DFT results

| crystal | symmetry | system | experimental value | functional | remark | result |
|---|---|---|---|---|---|---|
| Ag2HgSiS4 | I-42m | Ga substituting for Hg, 1 in 4 | - | HSE06 | - | calculated widest gap near the Fermi level 0.586 eV; calculated gap between filled and empty levels 0.000 eV |
| monoclinic MoW3S2Se6 | Cm, no. 8 | - | - | HSE06+D3(BJ) | - | calculated widest gap near the Fermi level 1.449 eV; calculated gap between filled and empty levels 1.449 eV |
| In2Al5P3As4 | P1 | neutral In vacancy (next to 1 As and 3 P), 42-atom cell | - | HSE06 | doubtful: a hybrid seldom loses a moment, so this one has probably kept a false state from its start | calculated widest gap near the Fermi level 0.812 eV; calculated gap between filled and empty levels 0.000 eV; net spin moment of the cell 0.000 μB; largest spin moment on one atom 0.383 μB |
| triclinic Mo2SSeTe2 | P1, no. 1 | - | - | HSE06 | - | calculated widest gap near the Fermi level 1.112 eV; calculated gap between filled and empty levels 1.112 eV |
| triclinic SrI4 | P-1, no. 2 | - | - | sX-LDA | - | calculated widest gap near the Fermi level 2.236 eV; calculated gap between filled and empty levels 2.236 eV |
| Cs2PtHgBr6 | I4/mmm | neutral Br vacancy (next to 1 Pt), 30-atom cell | - | HSE06 | - | calculated widest gap near the Fermi level 0.413 eV; calculated gap between filled and empty levels 0.413 eV; net spin moment of the cell 1 μB; largest spin moment on one atom 0.364 μB |
| rhombohedral Ni2AgAsO6 | R3, no. 146 | - | - | HSE06 | - | calculated widest gap near the Fermi level 1.643 eV; calculated gap between filled and empty levels 1.643 eV; largest spin moment on one atom 1.729 μB |
| GaAl2B2N5 | Imm2 | Zn substituting for Ga, 1 in 5 | - | B1WC | doubtful: the run may have ended in a false, metastable or unconverged electronic or spin state | calculated widest gap near the Fermi level 2.925 eV; calculated gap between filled and empty levels 0.000 eV; net spin moment of the cell 0.500 μB; largest spin moment on one atom 0.161 μB |
| ZnAlPS | R3m | B substituting for Zn, 1 in 16 | - | PBEsol | - | calculated widest gap near the Fermi level 1.768 eV; calculated gap between filled and empty levels 0.000 eV |
| rhombohedral MoVF6 | R-3, no. 148 | neutral Mo vacancy, 32-atom cell | - | GW (G₀W₀@r2SCAN) | - | calculated widest gap near the Fermi level 2.175 eV; calculated gap between filled and empty levels 2.175 eV |
| Ga4AlN5 | Imm2 | - | Al0.2Ga0.8N (alloy, P63mc): band gap 3.81 eV (film, photoluminescence peak) | HSE06 | - | calculated widest gap near the Fermi level 3.403 eV; calculated gap between filled and empty levels 3.403 eV |
| monoclinic Zn4Cd4Se7Te | Pm, no. 6 | Al-on-Zn substitution (site 4 of 4), 1 in 8 | - | r2SCAN | - | calculated widest gap near the Fermi level 0.933 eV; calculated gap between filled and empty levels 0.000 eV |
| antifluorite magnesium germanide | - | - | band gap 0.74 eV (extrapolated to 0 K) | mBJ | - | calculated widest gap near the Fermi level 0.550 eV; calculated gap between filled and empty levels 0.550 eV |
| triclinic Mo4STe7 | P1, no. 1 | - | - | optB88-vdW | - | calculated widest gap near the Fermi level 0.550 eV; calculated gap between filled and empty levels 0.550 eV |
| tetragonal MoOCl4 (molybdenum(VI) tetrachloride oxide) | I4, no. 79 | - | - | HSE06+D3(BJ) | - | calculated widest gap near the Fermi level 2.230 eV; calculated gap between filled and empty levels 2.230 eV |
| CsMgTlF4 | I4mm | neutral F vacancy (2-fold site), 35-atom cell | - | PBEsol | - | calculated widest gap near the Fermi level 3.364 eV; calculated gap between filled and empty levels 0.100 eV |
| monoclinic SnCdSiO5 | C2/c, no. 15 | - | - | HSE06 | - | calculated widest gap near the Fermi level 4.179 eV; calculated gap between filled and empty levels 4.179 eV |
| trigonal Na2SO3 (sodium sulphite) | P-3, no. 147 | - | - | PBEsol | - | calculated widest gap near the Fermi level 4.829 eV; calculated gap between filled and empty levels 4.829 eV |
| monoclinic Al6P5Sb | C2, no. 5 | - | - | HSE06 | - | calculated widest gap near the Fermi level 1.772 eV; calculated gap between filled and empty levels 1.772 eV |
| monoclinic AlScLa2O6 | P21/c, no. 14 | Sr-on-Sc substitution, 1 in 4 | - | HISS | - | calculated widest gap near the Fermi level 6.190 eV; calculated gap between filled and empty levels 0.199 eV; net spin moment of the cell 1 μB; largest spin moment on one atom 0.314 μB |
| orthorhombic MoNa5NO4 | Cmcm, no. 63 | Ge-on-N substitution, 1 in 4 | - | r2SCAN | - | calculated widest gap near the Fermi level 0.747 eV; calculated gap between filled and empty levels 0.086 eV |
| alpha-CdUO4 | - | Tl-on-Cd substitution, 1 in 4 | - | HSE06 | - | calculated widest gap near the Fermi level 1.661 eV; calculated gap between filled and empty levels 0.782 eV; net spin moment of the cell 1 μB; largest spin moment on one atom 0.243 μB |
| Cd4ZnTe5 | Cm | neutral Te vacancy (site 1 of 5), 30-atom cell | Cd0.8Zn0.2Te (alloy, F-43m): optical gap 1.57 eV (300 K, transmission cut-on energy, optical transmission) | PBEsol | - | calculated widest gap near the Fermi level 1.144 eV; calculated gap between filled and empty levels 1.144 eV |
| tetragonal Ga2MgSiN4 | I-42m, no. 121 | Ge-on-Ga substitution, 1 in 10 | - | PBEsol | - | calculated widest gap near the Fermi level 2.577 eV; calculated gap between filled and empty levels 0.000 eV |
| chalcopyrite AIS | - | - | band gap 1.9 eV (chalcopyrite, 298 K, low-temperature form) | r2SCANh | - | calculated widest gap near the Fermi level 1.428 eV; calculated gap between filled and empty levels 1.428 eV |
| triclinic Al2SrBa2As4 | P-1, no. 2 | neutral Ba vacancy, 36-atom cell | - | HSE06 | - | calculated widest gap near the Fermi level 0.817 eV; calculated gap between filled and empty levels 0.000 eV |
| rhombohedral GeSi11 | R3, no. 146 | neutral Si antisite on the Ge site, 48-atom cell | - | r2SCAN | - | calculated widest gap near the Fermi level 0.598 eV; calculated gap between filled and empty levels 0.598 eV |
| cubic hafnium pyrovanadate | Pa-3, no. 205 | Ir-on-vanadium substitution, 1 in 8 | - | PBEsol | doubtful | calculated widest gap near the Fermi level 0.993 eV |
| trigonal In2PAs | P3m1, no. 156 | - | - | r2SCAN+D3(BJ)-ATM | - | calculated widest gap near the Fermi level 0.527 eV; calculated gap between filled and empty levels 0.527 eV |
| alpha-zinc orthovanadate | - | - | band gap 2.96 eV (powder, UV-vis absorption edge with integrating sphere) | HSE06 | - | calculated widest gap near the Fermi level 4.507 eV; calculated gap between filled and empty levels 4.507 eV |
| AgAlO2 | P63/mmc | - | AgAlO2 (Pna21): band gap 2.95 eV (powder) | HSE06 | - | calculated widest gap near the Fermi level 2.929 eV; calculated gap between filled and empty levels 2.929 eV |
| cubic Pb2K2O3 | I213, no. 199 | Cl-on-O substitution, 1 in 12 | - | HSE06 | - | calculated widest gap near the Fermi level 1.490 eV; calculated gap between filled and empty levels 0.000 eV |